Calculated properties

formula  space group  system  experiment  method  remark  result
TlInO2Br2  P2/c  -  -  r2SCAN+rVV10  -  mean atomic volume 22.0 Å3/atom
tetragonal Mg2Pt  I4/mcm  hydrogen at an interstitial site (H_i)  -  r²SCAN  -  binding energy for single-H insertion -0.13 eV; change in cell volume induced by one extra hydrogen atom -0.4 Å³; change in total magnetization of the cell upon insertion of one H atom 0.00 Bohr magnetons
orthorhombic CuNiPd3Sr5  Cmc2_1  -  -  r²SCAN  -  enthalpy of formation -0.36 eV atom⁻¹
SrTiTeO6  P312  (0001) surface, against: Si  -  band alignment (HSE06, as a correction to r2SCAN+rVV10)  -  HSE06 electron injection barrier from Si 2.83 eV; hole barrier height from Si (HSE06) 0.35 eV; minimum band offset relative to silicon (HSE06) 0.35 eV
VV⁰ defect in cubic SiC with one tin atom in a back position at a strain of (−2, +0.2, −2)%  -  -  -  Ours   (PBE, 216 sites)  -  D 1023 MHz; transverse ZFS E 31.3 MHz; Fermi contact hyperfine coupling a of ¹³C at C1 90.6 MHz; anisotropic component b of the hyperfine interaction with ¹³C at C1 18.4 MHz
tetragonal AuLiO2  I4_122  -  -  r2SCAN+rVV10  -  mean atomic volume 11.6 Å3/atom
rhombohedral AgI2Li  R-3m  -  -  HSE06  -  theoretical direct gap Eg^dir 3.37 eV
orthorhombic GeTeZr  Cmcm  (010) surface  -  PBE  -  work function φ 4.65 eV
hexagonal BiLi3S4  P6_3/mmc  -  -  r2SCAN+rVV10  -  enthalpy of formation -0.97 eV atom⁻¹
monoclinic Cl5Cs3ISc  C2/c  -  -  derived from our DFT code (HSE06), and from the study of self-trapping (r2SCAN+rVV10, with the carrier's self-interaction removed)  -  theoretical band gap minus the self-trapped hole level depth 2.20 eV
tetragonal Co2NiTa  P4/mmm  (111) surface  -  RPBE  -  RPBE activation energy for N2 dissociation from the gas phase 0.81 eV; dissociation barrier of adsorbed N2 (RPBE) 1.23 eV; transition-state energy ETS for dissociative adsorption of N2 with the RPBE functional 0.81 eV; adsorption energy of intact N2 (RPBE) -0.42 eV; RPBE energy of N2 fragments coadsorbed on neighboring sites 0.34 eV
RhOF  Pmmn  -  -  r2SCAN+D4  -  net magnetization 0.00 μB per atom
Li2Pt  P6/mmm  (20-21) surface  -  PBE  -  surface energy γ 0.90 J m-2
γ-magnesium hydride  Pbcn  -  MgH2 (P42/mnm): density 1.45 g/cm³, cohesive energy 658.3 kJ/mol, or 2.274 eV per atom (enthalpy of atomisation at 298 K)  r²SCAN  -  ρ 1.47 g/cm^3; formation energy with respect to competing phases -263 meV atom⁻¹; atomisation energy per atom 2.39 eV atom⁻¹
PbPo(BO3)2  R-3  (0001) surface  -  HSE06, with the vacuum from r2SCAN+rVV10  -  HSE06 depth of the valence band maximum below the vacuum level 5.02 eV; electron affinity χ calculated with HSE06 1.22 eV
−1% strained Pd3Au/Pd(111) surface at 50 °C  -  -  -  VASP (RPBE)  -  d-band center εd -1.56 eV; minimum exchange energy with the second layer 0.39 eV; adsorption energy of CO -1.55 eV; fractional surface coverage (θ) of CO 0.50 ML
Mg2Pt2SnSi  I-42d  -  -  r²SCAN  -  net magnetization 0.00 μB per atom
orthorhombic Rh2Si  Pnma  -  -  r²SCAN  -  mean atomic volume 13.1 Å3/atom
Ca on 2-plane BeTe on Ge(110)  -  -  -  Ours   (LDA)  -  Schottky barrier height for electrons 0.471 eV; work per unit area to separate the interface into two free surfaces 1.45 J m-2; S parameter for Fermi-level pinning 0.13
WO2Cl2  Cc  (100) surface  -  HSE06, with the vacuum from r2SCAN+rVV10  -  HSE06 depth of the valence band maximum below the vacuum level 8.88 eV; electron affinity χ calculated with HSE06 5.69 eV
Cu: the Cu(100) surface with 2 Cu and 1 Si added, structure a361af  -  -  -  Ours   (PBEsol)  -  energy relative to the starting structure -0.73 eV
hexagonal AsCaCs  P6_3/mmc  (10-11) surface  -  r2SCAN+rVV10  -  surface energy γ 0.11 J m-2
dissolved hydrogen in copper containing 220 parts per million rhodium at 100 °C  -  -  -  Ours   (LDA)  -  activation energy for migration 0.406 eV; binding energy of the trapping center 0.154 eV; decimal logarithm of the apparent diffusion coefficient in square metres per second -11.91; log₁₀ Φ (Φ in mol·m⁻¹·s⁻¹·Pa^−0.5) -14.38
BaMg2Si2  I4/mmm  -  volume 23.98 Å³/atom (diffraction)  PBE  -  mean atomic volume 24.0 Å3/atom
orthorhombic Ca3Mg4Si4  Immm  (100) surface  -  r²SCAN  on the Ca side of (100), nearest to Ca and Si  kinetic barrier to dissociative adsorption of H2 gas with the r2SCAN meta-GGA 0.13 eV; H2 dissociation barrier relative to the adsorbed molecule at the r2SCAN level 0.23 eV; TS energy for H2 bond scission calculated with the r2SCAN meta-GGA 0.13 eV
In2O3: In2O3 with 1 N, 2 O and 1 H added, structure 47ab47  -  -  -  Ours   (PBEsol)  -  energy relative to the starting structure -0.85 eV
Os3Sn/Os(0001) at 160 °C and 10000 Pa  -  -  -  Ours   (PBE)  counted from water less hydrogen  energy of oxygen in the adsorbed state 0.06 eV
monoclinic AuSbTe4  P2/m  -  -  r2SCAN+rVV10  -  net magnetization 0.00 μB per atom
monoclinic BaNaO7ScSi2  P2_1/m  -  -  r2SCAN+U, at the excited state's structure  -  depth of the Eu²⁺ 5d level below the conduction band minimum 0.80 eV
orthorhombic BeHgO2  Cccm  -  -  r2SCAN+rVV10  -  enthalpy of formation -1.51 eV atom⁻¹
Cu3PSe4  Pmn21  -  band gap 1.4 eV (powder, 295 K, diffuse reflectance)  HSE06  -  theoretical energy gap 1.07 eV
trigonal As2Ni3Pb2  P-3m1  -  -  r²SCAN  -  mean atomic volume 18.3 Å3/atom